First-principles data

Within DFT-r2SCAN, magnesium carbide (Mg2C3) (C2/m, #12) (+3.6% uniaxial strain along [001]) is found to have a V/N of 11 A^3/atom. Within DFT-HSE06, lanthanum copper germanide (La2Cu3Ge) (Pmm2, #25) (on the lattice of La2Zn3Ge) is found to have a calculated band gap of 0.0 eV. RuAlO4 (P21/c) was studied in DFT-r2SCAN (remark: doubtful), where its V/N equals 10 A^3/atom. Within BEEF-vdW, intermetallic Ca2Ag3Ga (Cm, #8) is found to have an electronic density of states near the Fermi level (within about 0.2 eV) of 0.584 states/eV per atom. Within r2SCAN-L, ZrAgAl (P-6m2) is found to have an enthalpy of formation of -0.3 eV/atom. Within DFT-PBEsol, La2YC3O9F3 (Amm2, #38) is found to have a highest Gamma-point phonon wavenumber of the calculated cell of 1459 1/cm. Rb2Mg2PBi (P4mm, #99) was studied in DFT (LDA), where its V/N equals 29 A^3/atom. Ba3Sr3Se2Te4 (C2) was studied in r2SCAN+D3(BJ), where its ε_∞ (isotropic average) equals 5.143 and its n_∞ (orientational average) equals 2.268. When AlN (zinc blende, F-43m) at ambient pressure is measured, the band gap is 5.34 eV (indirect). Within DFT-r2SCAN, cubic AlN (F-43m, #216) (at 4 GPa) is found to have a calculated band gap of 3.9 eV. Na2MoOF5 (I4mm, #107) was studied in DFT-r2SCAN, where its maximum site-projected spin moment equals 0.533 μ_B. silver actinium lanthanum selenide (Ag2AcLaSe4) (P2/m, #10) was studied in DFT-r2SCAN, where its ε_∞ (isotropic average) equals 7.644 and its n_∞ (orientational average) equals 2.765. Within DFT-HSE06, FrCsPb2F6 (Fm-3m) is found to have a calculated band gap of 3.9 eV. Within DFT (LDA), intermetallic Sc3Hf2ZrNi6 (C2/m, #12) (remark: doubtful: it includes the strain energy of another functional's geometry) is found to have an enthalpy of formation of -0.5 eV/atom. Within DFT (LDA), Cd2Pb2STe3 (P3m1, #156) (remark: without LO-TO splitting) is found to have a highest-frequency Γ mode without LO–TO splitting of 256 1/cm. Within DFT-r2SCAN, strontium gold copper silicide (SrAuCuSi2) (I-4m2, #119) (+1.6% uniaxial strain along [001]) is found to have a V/N of 19 A^3/atom. Al2AsSb (R-3m, #166) was studied in PET-OMAD-S (machine-learned potential), where its min. optical phonon freq. at Γ (imag. as negative) equals 87.35 1/cm. LiSbTe2 (P4mm, #99) was studied in DFT-PBEsol, where its enthalpy of formation equals -0.4 eV/atom. intermetallic Mg2ScPt3 (P4/mmm, #123) was studied in SG4, where its V/N equals 16 A^3/atom. Within DFT-PBEsol, CuTlSe2 (I-42d) (remark: without LO-TO splitting) is found to have a highest-frequency Γ mode without LO–TO splitting of 203 1/cm. Within DFT-r2SCAN, tungsten vanadium carbide (W3VC4) (P-6m2, #187) is found to have an enthalpy of formation of -0.2 eV/atom. Within DFT-PBEsol, CaCu2GeSi (I4mm, #107) is found to have a calculated band gap of 0.0 eV. Ga2AlNP2 (Imm2, #44) (-1% biaxial strain in the (001) plane) was studied in PBEsol on HSE06 bands + SOC, where its directionally averaged electron mobility at 300 K equals 1382 cm²/Vs, its mean electron mobility in the plane of strain at 300 K equals 1202 cm²/Vs, its out-of-plane electron mobility at 300 K under in-plane strain equals 1742 cm²/Vs, its μ_p at 300 K (isotropic average) equals 177.5 cm²/Vs and its μ_h (300 K, perpendicular to the strained plane) equals 84.56 cm²/Vs. In the lab, NaSr4B3N6 (Im-3m) shows a density of 3.754 g/cm³ (cubic, calculated from X-ray cell) and a = 7.568 Å (diffraction). NaSr4B3N6 (Im-3m, #229) was studied in DFT-r2SCAN, where its crystal density equals 3.791 g/cm³, its average nearest-neighbor distance equals 1.813 Å, its cell length a equals 7.543 Å and its mean bond length between the Sr site and its 6 nearest neighbours equals 2.722 Å. NbMo3 (P4/mmm) was studied in DFT (LDA), where its electronic density of states near the Fermi level (within about 0.4 eV) equals 0.542 states/eV per atom.